Q: What does GGA-PBEsol give for a 2D sheet of MnI$_2$ (manganese(II) iodide) (uniaxial strain of -1% parallel to the shortest primitive vector) (remark: doubtful)?
A: The effective mass of electrons is 0.90 m_e.

Task: estimate the SevenNet-l3i5 (machine-learned potential) result for CuInO2 (space group Pna21).
Answer: V/N 18.2 A^3/atom
In experiments on CuInO2 (R-3m), the volume is 13.60 Å³/atom (diffraction).

Q: What does GGA-PBEsol give for GaSc$_3$N$_4$ (space group C2/m, no. 12) (remark: doubtful)?
A: The static dielectric constant ε$_0$ is 55.8.

Task: estimate the GGA-PBEsol result for bcc Fe (space group Im-3m).
Answer: V/N 10.8 A^3/atom
In the lab, Fe (Im-3m) shows a volume of 11.77 Å³/atom (300 K, diffraction).

Q: What does GGA-PBE give for tetragonal SrZrO3 (space group I4/mcm)?
A: The ρ$_{calc}$ is 5.303 g/cm^3, the average nearest-neighbor distance ⟨d$_{NN}$⟩ is 2.210 Å, the a is 5.815 Å, the lattice parameter c is 8.403 Å and the mean bond length between the Sr site and its 12 nearest neighbours is 2.942 Å.
Experiment gives it a density of 5.3 g/cm³ (tetragonal perovskite, 1173 K, theoretical density) and a = 5.85, c = 8.295 Å (tetragonal, high-temperature form, above 900 C).

Q: What does GGA-PBE give for NbTaY$_2$O$_8$ (space group C222, no. 21) (uniaxial strain ε = +2.4% along [001])?
A: The V/N is 15.0 A^3/atom.

Q: What does PBE+U give for RbVReO6 (space group Ima2)?
A: The a is 7.042 Å, the b-axis length is 9.694 Å and the lattice parameter c is 8.265 Å.

Task: estimate the HSE03 result for zinc-blende indium phosphide.
Answer: calculated band gap E$_g$ 1.32 eV
In the lab, it shows a band gap of 1.34 eV (zinc blende, 300 K).

Q: What does r²SCAN give for TiSiO$_4$ (titanium orthosilicate) (space group Cmmm, no. 65)?
A: The V/N is 9.1 A^3/atom.

Q: What does SevenNet-l3i5 (machine-learned potential) give for Sr$_2$GeCrO$_6$ (space group P$\bar{3}$m1, no. 164) (remark: without LO-TO splitting)?
A: The highest-frequency Γ mode without LO–TO splitting is 619 1/cm.

Task: estimate the r²SCAN result for Zr$_2$SrBaO$_6$ (space group Pmm2, no. 25).
Answer: V/N 14.6 A^3/atom

Q: What does GGA-PBEsol give for Al$_2$B$_3$N$_4$P (space group Cm, no. 8)?
A: The V/N is 8.7 A^3/atom.